Computed values

crystal  space group  case  theory  remark  result  measured
InNiZnZr₂  No. 65  at p = 10 GPa  PBE  -  cell parameter a 10.01 Å; b lattice parameter 10.12 Å; c-axis lattice parameter 3.375 Å; calculated density 8.184 g/cm³; ⟨d_NN⟩ 2.581 Å; minimum first-shell distance around Zr 2.544 Å  -
B4 magnesium oxide  -  -  r2SCAN  without LO-TO splitting  top zone-centre optical mode 539 cm⁻¹  MgO (rocksalt, Fm-3m): highest zone-centre phonon = 401 cm⁻¹ (powder, IR absorption)
MgH4ZnO4  P2/m  -2.4% biaxial strain in the (100) plane  PBE+D3(BJ)  -  energy relative to the unstrained structure 6.873 meV atom⁻¹; average in-plane stress (σ_xx + σ_yy)/2 (tensile > 0) -5.338 GPa  -
Co₃Si₂  No. 187  -  PBEsol  -  calculated density 6.734 g/cm³; ⟨d_NN⟩ 2.251 Å; cell parameter a 3.752 Å; c-axis lattice parameter 4.713 Å; ⟨d⟩ from the Co site to its 11 NNs 2.425 Å  -
zinc-blende cadmium selenide  -  -  AM05  -  cell volume per atom 29 Å3/atom  CdSe (P63mc): volume = 28.05 Å³/atom (diffraction)
Fe3Co2  Fmmm  -  MACE-MPA-0 (machine-learned potential)  -  cell volume per atom 12 Å3/atom  -
ordered Hf₀.₅Zr₀.₅WP₂  No. 25  -  r2SCAN  doubtful  D(E) averaged from about 0.2 eV below to about 0.2 eV above E_F 0.132 states/eV per atom  -
FePdSi₂Zr  No. 119  -  PBEsol  doubtful: it includes the strain energy of another functional's geometry  heat of formation -0.7 eV/atom  -
GeSi2N4  Pm  -  PET-OMAD-S (machine-learned potential)  -  cell volume per atom 11 Å3/atom  -
Au₄Cu₃PdSn₄  No. 12  uniaxial strain ε = +0.8% along [010]  LDA  -  D(E) averaged from about 0.4 eV below to about 0.4 eV above E_F 0.315 states/eV per atom; energy relative to the unstrained structure 0.463 meV atom⁻¹; axial stress under uniaxial loading (tensile positive) 0.997 GPa  -
ordered Si₂.₅Sn₀.₅C₂  No. 160  at p = 20 GPa  PBEsol  -  calculated density 4.588 g/cm³; ⟨d_NN⟩ 1.822 Å; minimum first-shell distance around Sn 2.074 Å; longest Sn bond length in the first coordination shell 2.074 Å; volumetric strain -19.70 %  -
Al₂InN₃  No. 8  -  PBE+D3  -  average electron effective mass 0.22 m₀  -
AlSi₆SnZr₁₀  No. 162  -  vdW-DF-cx  -  heat of formation -0.7 eV/atom  -
PtSn₄  No. 68  -1.5% biaxial strain parallel to (001)  PBEsol  -  D(E) averaged from about 0.2 eV below to about 0.2 eV above E_F 0.311 states/eV per atom; energy relative to the unstrained structure 4.138 meV atom⁻¹; average in-plane stress (σ_xx + σ_yy)/2 (tensile > 0) -1.944 GPa  -
Hf₂N₄Si  No. 74  -  PBEsol  -  calculated density 9.158 g/cm³; ⟨d_NN⟩ 1.994 Å; cell parameter a 5.867 Å; b lattice parameter 6.255 Å; c-axis lattice parameter 8.718 Å; average distance from the Hf site to its first coordination shell 2.109 Å  -
BaCuP  P63/mmc  -  PBE  -  D(E) averaged from about 0.2 eV below to about 0.2 eV above E_F 0.190 states/eV per atom  -
D022 tantalum trialuminide  -  -  PBE  -  cell volume per atom 16 Å3/atom  volume = 15.75 Å³/atom (293 K, diffraction)
ordered Ge₀.₆₂₅Si₀.₃₇₅  No. 156  +1.5% biaxial strain parallel to (0001)  GFN1-xTB (tight binding)  -  calculated electronic band gap 0.2 eV  -
Mg₄O₈SiTi  No. 216  -  SCAN  -  calculated minimum direct band gap 5.112 eV  -
W2Mo2S7Te  P3m1  -  LDA  doubtful: it includes the strain energy of another functional's geometry  heat of formation -0.9 eV/atom  -
D022-Ga₃Ti  -  -  LDA  -  cell volume per atom 15 Å3/atom  volume = 15.67 Å³/atom (diffraction)
Ti4S7Te  Pm  +2% biaxial strain in the (001) plane, other dimensions held  LDA  doubtful  D(E) averaged from about 0.4 eV below to about 0.4 eV above E_F 0.517 states/eV per atom  -
Al₂InN₄Y  No. 111  -  PBE0@PBE  -  calculated electronic band gap 3.1 eV  -
ordered ZnSe₀.₂₅Te₀.₇₅  No. 25  -  PET-OMAD-S+D3(BJ) (machine-learned potential)  -  B_0 57 GPa  -
GeHf₅N₈  No. 82  -  PET-OMat-S (machine-learned potential)  without LO-TO splitting  top zone-centre optical mode 792 cm⁻¹  -
Cs₂FeGaS₄  No. 5  -3% biaxial strain parallel to (001)  LDA  -  calculated electronic band gap 0.4 eV  -
Ta5N6  P63/mcm  +1% uniaxial strain along [11-20]  PET-OMAD-S (machine-learned potential)  -  energy relative to the unstrained structure 1.333 meV atom⁻¹; axial stress under uniaxial loading (tensile positive) 3.938 GPa  -
Ca₅CdO₆  No. 8  -  MACE-MPA-0 (machine-learned potential)  -  B_0 80 GPa  -
karrooite (magnesium dititanate)  -  -  SCAN  doubtful  average electron effective mass 1.89 m₀  -
ordered Hf₀.₅Zr₀.₅SeTe  -  nanosheet  PBE  -  vacuum work function 4.8 eV  -
Bi₅MnPr₃  No. 193  -  PBE  -  cell parameter a 9.693 Å; c-axis lattice parameter 6.580 Å  a = 9.585, c = 6.431 Å (193 K, X-ray diffraction)
ordered ScGa₀.₅Al₀.₅O₃  No. 187  -  HSE06  -  calculated electronic band gap 5.2 eV  -